strontium gold oxide Sr3Au2O6 (P1) | r2SCAN | V/N 16.7 Å³ per atom
lithium scandium tantalum oxide Li5Sc2TaO8 (C2) | r2SCAN | density 4.66 g/cm³ | energy of cohesion 5.88 eV per atom
As4S2SbTl (Pc) | HSE06 | computed band gap 1.27 eV
PbScBr4F (C2/m) | r2SCAN+rVV10 | V/N 26.9 Å³ per atom
LuO8P2Sc (P2/c), temperature: 300 | Boltzmann equation in PET-MAD, on a structure that the potential relaxed and DFT didn't | average phonon thermal conductivity at room temperature from Boltzmann transport with an ML potential 7.54 W m⁻¹ K⁻¹ | lattice thermal conductivity along the most conductive direction at room temperature from the Boltzmann transport equation with a machine-learned potential 9.98 W m⁻¹ K⁻¹ | phonon thermal conductivity κph in the direction where it is lowest, from the Boltzmann equation with an ML potential at room temperature 6.13 W m⁻¹ K⁻¹ | highest-to-lowest directional ratio of lattice thermal conductivity κl at room temperature obtained by solving the BTE with a machine learning potential (MLP) 1.63 | direction-averaged LTC in the isotopically pure limit at room temperature (MLP-based phonon BTE) 7.55 W m⁻¹ K⁻¹ | mean ratio of phonon linewidth to phonon frequency at room temperature from the Boltzmann equation with MLIP force constants 1.3 %
LiReO4 (I41/a) | r2SCAN | V/N 12.8 Å³ per atom; vs observed: LiReO4 (P-1): volume = 14.47 Å³/atom (diffraction)
sodium gold fluoride NaAuF2 (R-3m) | r2SCAN | electron effective mass m* 1.04 mₑ
yttrium ruthenium nitride Y8Ru4N3 (P4mm) | r2SCAN+rVV10 | density 6.86 g/cm³ | energy above the convex hull of competing phases 66 meV per atom | energy of cohesion 6.00 eV per atom | Fermi-level density of states 0.48 per eV per atom
Li-Au-In compound Li2AuIn (F-43m) | r2SCAN | intrinsic resistivity at 300 K 9.1 μΩ·cm
ScNiSi3 (Cmmm) | r2SCAN+rVV10 | solar absorptance of a flat surface 46 % | plasmonic FOM (−Re ε/Im ε) at 633 nm 0.00 | reflectance at 633 nm 52 % | reflectance contrast between polarisations at 633 nm 5 points
BrOPr (P4/nmm) | r2SCAN+rVV10 | V/N 20.7 Å³ per atom; vs observed: volume = 20.59 Å³/atom (293 K, diffraction)
scandium cobalt germanide ScCo2Ge2 (I4/mmm) | r2SCAN | CIELAB a* − b* 7
AsCl6Cs2K (Fm-3m) | r2SCAN+rVV10 | density 3.11 g/cm³ | energy above the convex hull of competing phases 32 meV per atom | energy of cohesion 3.13 eV per atom
hafnium tungsten gallium hydride Hf3W2Ga3H (P63/mcm) | r2SCAN | V/N 15.5 Å³ per atom
ordered Hf0.25Zr0.75 (Pm-3m) | linear response in PBEsol | electron-phonon coupling constant 1.22
La2RuI (R-3m) | r2SCAN+rVV10 | V/N 31.0 Å³ per atom